Calculated properties

r2SCAN+rVV10 gives Ga6P3AsSb2 in Pm (remark: doubtful: it includes the strain energy of another functional's geometry) a formation energy from the elements of -0.3 eV per atom.
DFT (PBEsol) gives WRu4Ir in Amm2 a mean atomic volume of 14 Å³/atom.
DFT-LDA predicts that SnBiSbTe4 in R3m, no. 160 has a formation energy from the elements of -0.2 eV per atom.
PET-OMat-S (machine-learned potential) gives Ru5Si3 in Pbam, no. 55 (+2.4% uniaxial strain along [001], other dimensions held) a total energy per atom referenced to zero strain of 9.331 meV atom⁻¹ and a σ_uniaxial (tensile > 0) of 9.247 GPa.
PET-OMat-S (machine-learned potential) gives spinel CdAl2S4 in Fd-3m (remark: without LO-TO splitting) an ω_max(Γ) of 408 1/cm. Measurements on CdAl2S4 (I-4) find a highest zone-centre phonon of 447 cm⁻¹ (at room temperature, by Raman scattering, on a single crystal).
PET-MAD-S 1.6 (machine-learned potential) gives Ti8CN3 in C222, no. 21 (+3.6% biaxial strain in the (001) plane, other dimensions held) a total energy per atom referenced to zero strain of 39.33 meV atom⁻¹ and a direction-averaged in-plane stress σ_ip (positive for tension) of 12.83 GPa.
HSE03 gives KNaNb2O6 in R3m, no. 160 (+1.2% shear strain between [0001] and [1-100]) a computed minimum vertical band gap of 3.530 eV.
r2SCAN meta-GGA predicts that LiTl3Ga3Bi in P4mm (+3.6% shear strain between [110] and [001]) has a near-Fermi-level density of states (DOS, window half-width ≈ 0.2 eV) of 0.238 states/eV per atom.
DFT (PBEsol) gives Zn2SiO4 in I-42d, no. 122 (-3% biaxial strain in the (001) plane) a total energy per atom referenced to zero strain of 6.133 meV atom⁻¹ and a direction-averaged in-plane stress σ_ip (positive for tension) of -2.819 GPa.
rVV10 gives trigonal Se in P3221 (-2.25% uniaxial strain along [11-20]) (remark: without LO-TO splitting) an ω_max(Γ) of 193 1/cm. Experimentally, unstrained Se (trigonal, P3121) has a highest zone-centre phonon of 237 cm⁻¹ (A1 mode, Raman scattering).
GW (G₀W₀@PBE) predicts that A-type Y2O3 in P-3m1, no. 164 has a computed band gap of 5.9 eV. Experiment gives Y2O3 (Ia-3) a band gap of 5.7 eV.
GW (G₀W₀@PBE) predicts that WO3 in P4/nmm has a computed minimum vertical band gap of 1.090 eV. As measured, WO3 (P21/c) has a smallest direct gap of 3.5 eV (direct optical gap, photoelectrochemical).
r2SCAN meta-GGA predicts that SnGe2O6 in C2, no. 5 has a computed minimum vertical band gap of 3.300 eV.
PET-OMAD-S (machine-learned potential) predicts that In3PSb2 in I4/mmm, no. 139 has a mean atomic volume of 25 Å³/atom.
DFT (PBEsol) gives BaSrZr2O6 in R3m (+1.5% biaxial strain in the (0001) plane) a lattice parameter along the a axis of 5.966 Å, a lattice constant c of 14.27 Å, a theoretical density of 5.703 g cm⁻³, an avg. NN distance r_NN of 2.224 Å, a minimum distance from Zr to its nearest neighbors of 2.073 Å and a longest center-to-vertex distance in the Zr coordination polyhedron of 2.113 Å.
BLYP gives VNb2TaO8 in P2/m, no. 10 (-2% uniaxial strain along [100]) (remark: doubtful) a magnetization M of 0.2 μB/atom.
WC predicts that LiScSe2 in Pna21 (on the lattice of LiInSe2) (remark: doubtful) has a hole effective mass (harmonic mean over directions) of 2.249 m0.
MACE-MPA-0 (machine-learned potential) predicts that YSc2InN4 in P2/m (+1.5% biaxial strain in the (001) plane) has a total energy per atom referenced to zero strain of 7.020 meV atom⁻¹ and a direction-averaged in-plane stress σ_ip (positive for tension) of 5.750 GPa.
PET-OMAD-S (machine-learned potential) gives GeSi5N8 in Pm, no. 6 a mean atomic volume of 11 Å³/atom.
PET-MAD-S 1.6+D3(BJ) (machine-learned potential) predicts that cubic perovskite NaTaO3 (at 8 GPa) has a mean atomic volume of 12 Å³/atom. In experiments on NaTaO3 (Pm-3m) at ambient pressure, the volume is 12.15 Å³/atom (diffraction).
DFT (PBEsol) predicts that NbMoCSi in P3m1, no. 156 (P3m1 order with 14% unlike pairs) has a near-Fermi-level density of states (DOS, window half-width ≈ 0.4 eV) of 0.601 states/eV per atom.
RPBE gives rutile TiO2 (remark: doubtful: it includes the strain energy of another functional's geometry) a formation energy from the elements of -2.8 eV per atom. In experiments on TiO2 (P42/mnm), the formation enthalpy is -912 kJ/mol (rutile, 298 K).
r2SCAN meta-GGA predicts that AuAg3 in P6_3/mmc, no. 194 (remark: doubtful: it includes the strain energy of another functional's geometry) has an energy relative to the R-3m phase of -20.35 meV atom⁻¹.
rVV10 gives TaVO5 in I4mm, no. 107 a computed band gap of 0.2 eV.
r2SCAN+rVV10 gives HfN in P6_3/mmc, no. 194 (started as NiAs type) a near-Fermi-level density of states (DOS, window half-width ≈ 0.2 eV) of 0.331 states/eV per atom and a mean carrier speed at the Fermi energy of 5.370 10⁵ m/s.
B3LYP gives Sr2HfSnO6 in I4/m, no. 87 a computed minimum vertical band gap of 5.924 eV.
r2SCAN meta-GGA gives cubic perovskite YAlO3 (at 5 GPa) an electron band mass of 0.46 m0.
DFT-LDA predicts that GeSiCSn in P3m1, no. 156 (at 2 GPa) has a near-Fermi-level density of states (DOS, window half-width ≈ 0.2 eV) of 0.180 states/eV per atom.
DFT (PBEsol) predicts that zinc-blende GaN in F-43m (+2.4% biaxial strain in the (001) plane) has a minimum optical phonon frequency ω_min at the Γ point (imaginary modes negative) of 506.9 1/cm and an orientationally averaged electronic relative permittivity ε_r,∞ of 6.107. Experiment gives unstrained GaN (zincblende, F-43m) an electronic permittivity of 5.3 (300 K).
PET-OMat-S (machine-learned potential) gives ZrPbSi3Ge5 in P1, no. 1 a minimum optical phonon frequency ω_min at the Γ point (imaginary modes negative) of 37.93 1/cm.
r2SCAN meta-GGA predicts that InGaAl2Sb4 in P1, no. 1 (P1 order with 50% unlike pairs) has a formation energy from the elements of -0.2 eV per atom.
PET-OMat-S (machine-learned potential) predicts that Li4AuCuSb2 in R3m, no. 160 has a mean atomic volume of 17 Å³/atom.